Calculations on a neutral Si-site vacancy (V_{Si}) in Pt1 Rh1 Si2 Y1 [I-4m2] (25-atom cell) with r²SCAN+D3(BJ) yield a density of states within about 0.4 eV of the Fermi energy of 0.457 states/eV per atom.
With PBEsol, we obtain for a neutral Ni-on-Co antisite (Ni_{Co}) (next to 6 Co and 6 Ni) in Co7 Ni2 [P-31m] (27-atom cell) a density of states within about 0.4 eV of the Fermi energy of 1.100 states/eV per atom, an electron spin polarization in an energy window around E_F of -60.49 %, a net μ_spin per cell of 37.2 μB and a maximum local spin moment of 1.730 μB.
With vdW-DF, we obtain for Cu3 Sr5 [Fmmm] a density of states within about 0.4 eV of the Fermi energy of 0.679 states/eV per atom.
Calculations on a neutral Ge-site vacancy (V_{Ge}) (next to 4 Ge) in C1 Ge7 [P-43m] (32-atom cell) with rSCAN yield a density of states within about 0.4 eV of the Fermi energy of 0.234 states/eV per atom.
Calculations on D019 Fe3Ga with LDA yield a density of states within about 0.4 eV of the Fermi energy of 1.061 states/eV per atom, an electron spin polarization in an energy window around E_F of -6.18 % and a maximum local spin moment of 1.749 μB. In experiments on Fe3Ga (Fm-3m), the ordered moment is 1.7 μB (for Fe).
Calculations on a Mn atom occupying a Ru lattice site (Mn_{Ru}) in Al4 Pt2 Rh1 Ru1 [P4mm] (1 in 4) with r²SCAN yield a density of states within about 0.4 eV of the Fermi energy of 0.322 states/eV per atom, an electron spin polarization in an energy window around E_F of -4.81 %, a net μ_spin per cell of 3.068 μB and a maximum local spin moment of 3.457 μB.
Calculations on a neutral H interstitial in Mg3AlB8 [P6/mmm] (48-atom cell) with optB88-vdW yield a density of states within about 0.4 eV of the Fermi energy of 0.163 states/eV per atom.
With optB88-vdW, we obtain for Ba1 Rh4 Sn6 [I-42m] a density of states within about 0.4 eV of the Fermi energy of 0.335 states/eV per atom.
With rVV10, we obtain for a neutral Hf-site vacancy (V_{Hf}) (site 1 of 4) in Hf4 S1 Se3 Te4 [Pm] (24-atom cell) a density of states within about 0.4 eV of the Fermi energy of 0.192 states/eV per atom.
Calculations on Pd substituting for Cd in CdO [Fm-3m] (1 in 16) with r²SCAN (remark: doubtful: the average over energy may be far from the value at the Fermi level itself, and can even change the other way) yield a density of states within about 0.4 eV of the Fermi energy of 0.181 states/eV per atom.
With PBEsol, we obtain for an Y atom occupying a Zr lattice site (Y_{Zr}) in C1 Ru3 Zr1 [Pm-3m] (1 in 8) a density of states within about 0.4 eV of the Fermi energy of 0.345 states/eV per atom.
Calculations on the neutral O self-interstitial (O_{i}) in O1 Pb2 Zr6 [P4/mnc] (36-atom cell) with HSE06 yield a density of states within about 0.4 eV of the Fermi energy of 0.501 states/eV per atom.